DFT results

compound  symmetry  case  measured  functional  volume [Å3/atom]
La₂NiSiTe₆  P4/mmm  -  -  WC  28.2
Se  P3121  at 4.5 GPa  Se (P3121) at ambient pressure: volume = 26.10 Å³/atom (diffraction)  DFT-PBE  22.9
h-BN  -  +1.6% uniaxial deformation along [1-100]  unstrained BN (P63/mmc): volume = 9.04 Å³/atom (diffraction)  rev-vdW-DF2  9.0
GaAl₂B₃N₆  P3m1  pressurized to 6 GPa  -  r2SCAN+rVV10  7.9
PtTl₄  Im-3m  pressurized to 1 GPa  -  DFT (LDA)  26.2
MgZnO2  Pmc21  +1.6% uniaxial strain along [100]  -  PET-MAD-S 1.6 (machine-learned potential)  11.8
cubic diamond (C)  -  -  volume = 5.67 Å³/atom (323 K, diffraction)  PBE+D3  5.7
FeCoNi  Imm2  +2% uniaxial deformation along [100]  -  MACE-MPA-0 (machine-learned potential)  11.4